Computed values

## InSb
DFT (PBEsol) results
cell volume per atom: 35 Å3/atom
measured: volume 33.98 Å³/atom (diffraction)

## Cd4As2S in P3m1, trigonal, ε_biax = -2% in the (0001) plane
DFT (PBEsol) results
cell volume per atom: 28 Å3/atom

## CrNiSm3O8 in P-1, triclinic
PBE+U results
cell volume per atom: 13 Å3/atom

## Sn3Pb2BaO9 in P4/mmm, tetragonal, +3% [110] uniaxial strain
SevenNet-l3i5 (machine-learned potential) results
cell volume per atom: 14 Å3/atom

## Nb2TaAsO10 in Pm, monoclinic, -3% [010] uniaxial strain
DFT (r2SCAN) results
cell volume per atom: 13 Å3/atom

## zinc-blende AlAs in F-43m, -0.8% biaxial strain in the (110) plane
GFN1-xTB (tight binding) results
cell volume per atom: 22 Å3/atom
measured: unstrained AlAs (F-43m): volume 22.67 Å³/atom (diffraction)

## GaLaO3 in Pm-3m, cubic
MACE-MPA-0+D3(BJ) (machine-learned potential) results
cell volume per atom: 12 Å3/atom
measured: GaLaO3 (Pnma): volume 11.78 Å³/atom (diffraction)

## CuIrLa2Sb4 in P-4m2, tetragonal
revPBE results
cell volume per atom: 26 Å3/atom

## CoNaGe3O8 in Pc, monoclinic
PBE+U results
cell volume per atom: 15 Å3/atom

## GaY3N4 in P3m1, trigonal
DFT (PBE) results
cell volume per atom: 17 Å3/atom

## SnInLa4Si4 in P4/m, tetragonal, at 3 GPa
DFT (PBE) results
cell volume per atom: 24 Å3/atom

## Ga2In2N3As in Pm, monoclinic
GFN1-xTB (tight binding) results
cell volume per atom: 17 Å3/atom

## Nb3CP2 in P-3m1, trigonal
MACE-MPA-0 (machine-learned potential) results
cell volume per atom: 15 Å3/atom

## Fe3Rb2GeF12 in C2/m, monoclinic
PBE+U results
cell volume per atom: 17 Å3/atom

## HgZn3S4 in P3m1
DFT (PBE) results
cell volume per atom: 21 Å3/atom

## Ru2Ni in Immm, orthorhombic
DFT (r2SCAN) results
cell volume per atom: 13 Å3/atom